| crystal | symmetry | case | experimental value | method | remark | atomic volume [Å3/atom] |
|---|---|---|---|---|---|---|
| Al | Fm-3m | at 6 GPa | Al (Fm-3m) at ambient pressure: volume = 16.60 Å³/atom (diffraction) | r²SCAN | - | 15.0 |
| Sn2Si3C2Ge3 | R3m | +1.2% biaxial strain in the (0001) plane | - | GGA-PBE | - | 20.4 |
| ordered Ca0.5Sr0.5TiO3 | #225 | - | - | SevenNet-0 (machine-learned potential) | - | 12.0 |
| ordered AlP0.5As0.25Sb0.25 | #8 | - | - | MACE-MPA-0 (machine-learned potential) | - | 23.2 |
| 4H-Ge | P63/mmc | at 6 GPa | Ge (Fd-3m) at ambient pressure: volume = 22.63 Å³/atom (298 K, diffraction) | GFN1-xTB (tight binding) | - | 22.6 |
| Hf5CuSn3 | P63/mcm | +2% biaxial strain in the (0001) plane | - | GGA-PBEsol | - | 20.5 |
| ordered ZnS0.25Se0.5Te0.25 | #156 | - | - | SevenNet-0 (machine-learned potential) | - | 24.2 |
| C14 ZrMn2 | P63/mmc | no spin | - | GGA-PBEsol | - | 13.7 |
| ZnSnO3 (zinc metastannate) | #161 | -3.6% (0001) biaxial strain | - | GGA-PBE | - | 11.3 |
| CrAl2B2 | #44 | - | - | MACE-MPA-0 (machine-learned potential) | doubtful: it relaxed to a cell whose proportions differ from the given one's by over 8% | 11.3 |
| Fe3Al (triiron aluminide) | #221 | at a pressure of 12 GPa | - | GGA-PBEsol | - | 11.0 |
| Eu6Co6P17 | #217 | - | - | PBE+U | - | 18.6 |
| In2PN | #115 | - | - | GGA-PBE | - | 20.8 |
| Ba3ZrTi2O9 | #38 | -3% strain applied along the [100] axis | - | GGA-PBE | - | 14.0 |
| AgNiAsCl | #160 | - | - | PET-OMat-S (machine-learned potential) | - | 18.5 |
| ordered YGaAl0.5In0.5N3 | #1 | P1 ordering, 71% unlike pairs | - | PET-MAD-S 1.6+D3(BJ) (machine-learned potential) | - | 13.6 |
| AuAg7InSn | #6 | +1.6% strain applied along the [001] axis | - | r²SCAN | - | 19.0 |
| ordered ZnS0.75Se0.25 | #156 | - | - | Stillinger-Weber (force field) | - | 20.6 |
| Al4N2PAs | #121 | - | - | PET-OMAD-S (machine-learned potential) | - | 15.2 |
| Au2PdSn | #225 | - | - | SevenNet-0 (machine-learned potential) | - | 18.9 |
| NbTi2MoS8 | #187 | +1.6% strain applied along the [11-20] axis | - | PBE+D3(BJ) | - | 18.2 |
| PbSi2CGe2 | #44 | - | - | GGA-PBE | - | 22.1 |
| Na2CO3 | C2/m | +1% biaxial strain in the (010) plane | unstrained Na2CO3 (C2/m): volume = 11.56 Å³/atom (295 K, diffraction) | GGA-PBE | - | 12.1 |
| TiW3 | #40 | - | - | MACE-MPA-0 (machine-learned potential) | - | 16.2 |